formula; space group; case; theory; remark; result; experiment
MgPb3O4; #123; -; SevenNet-0 (machine-learned potential); doubtful: the cell is unstable against strain in DFT; "Hill-averaged shear modulus G_H 12.84 GPa; Hill-averaged Young's modulus 35.20 GPa; C11 135.3 GPa; C12 50.66 GPa; C13 21.66 GPa; C33 38.94 GPa"; -
PbGaZn3Ni3; #38; -; PET-OMat-S (machine-learned potential); -; "Hill-averaged shear modulus G_H 26.48 GPa; Hill-averaged Young's modulus 72.28 GPa; Hill-averaged Poisson ratio 0.365; isotropic aggregate V_P 3.673 km s⁻¹; transverse sound velocity v_t of the polycrystalline aggregate 1.695 km s⁻¹; Debye temperature from elastic wave velocities 232.5 K"; -
L12 ScPd3; Pm-3m; -; SevenNet-0 (machine-learned potential); -; "Hill-averaged shear modulus G_H 39.95 GPa; Hill-averaged Young's modulus 109.6 GPa; C11 184.2 GPa; C12 122.0 GPa; C44 47.21 GPa; Hill-averaged Poisson ratio 0.372"; -
Al4Ni2PtCo; #139; -; SevenNet-l3i5 (machine-learned potential); -; "Hill-averaged shear modulus G_H 35.30 GPa; Hill-averaged Young's modulus 98.67 GPa; C11 172.2 GPa; C12 155.8 GPa; C13 152.0 GPa; C33 179.3 GPa"; -
ordered CdS0.375Se0.625; #10; -; PET-OMAD-S (machine-learned potential); -; "Hill-averaged shear modulus G_H 32.14 GPa; Hill-averaged Young's modulus 84.12 GPa; Hill-averaged Poisson ratio 0.309; isotropic aggregate V_P 4.148 km s⁻¹; transverse sound velocity v_t of the polycrystalline aggregate 2.182 km s⁻¹; Debye temperature from elastic wave velocities 261.8 K"; -
TaSbO5; #1; ordered P1 structure with 67% unlike-atom pairs; MACE-MPA-0 (machine-learned potential); -; "Hill-averaged shear modulus G_H 81.17 GPa; Hill-averaged Young's modulus 211.9 GPa; max. Γ phonon freq. (computed cell) 918.4 cm^-1; Hill-averaged Poisson ratio 0.305; isotropic aggregate V_P 6.739 km s⁻¹; transverse sound velocity v_t of the polycrystalline aggregate 3.567 km s⁻¹"; -
zinc-blende Sn0.5Ge0.5; -; at p = 4 GPa; DFT (PBEsol); -; "Hill-averaged shear modulus G_H 33.48 GPa; Hill-averaged Young's modulus 86.95 GPa; C11 102.7 GPa; C12 56.57 GPa; C44 42.98 GPa"; -
MnNiSeTe; P3m1; -; PET-OMat-S (machine-learned potential); -; "Hill-averaged shear modulus G_H 18.16 GPa; Hill-averaged Young's modulus 50.54 GPa; C11 101.6 GPa; C12 62.36 GPa; C13 65.19 GPa; C33 113.2 GPa"; -
cubic Laves phase TaBe2; -; at p = 9 GPa; SevenNet-l3i5 (machine-learned potential); -; "Hill-averaged shear modulus G_H 78.00 GPa; Hill-averaged Young's modulus 209.5 GPa; C11 332.2 GPa; C12 167.1 GPa; C44 75.11 GPa"; -
TiB12C2; #166; -; PET-OMAD-S (machine-learned potential); -; "Hill-averaged shear modulus G_H 160.6 GPa; Hill-averaged Young's modulus 383.4 GPa; C11 448.5 GPa; C12 151.4 GPa; C13 48.99 GPa; C33 486.0 GPa"; -
trigonal Te; -; -; r2SCAN+D3(BJ)-ATM; -; "Hill-averaged shear modulus G_H 14.67 GPa; Hill-averaged Young's modulus 35.74 GPa; C11 28.57 GPa; C12 6.91 GPa; C13 20.98 GPa"; shear modulus = 16.7 GPa (A8), Young's modulus = 41 GPa, C11 = 32.8 GPa (trigonal, adiabatic), C12 = 8 GPa, C13 = 25 GPa (single crystal, 295 K, sound velocity)
CdZn4MgTe6; #5; -; MACE-MPA-0 (machine-learned potential); -; "Hill-averaged shear modulus G_H 17.03 GPa; Hill-averaged Young's modulus 44.98 GPa"; -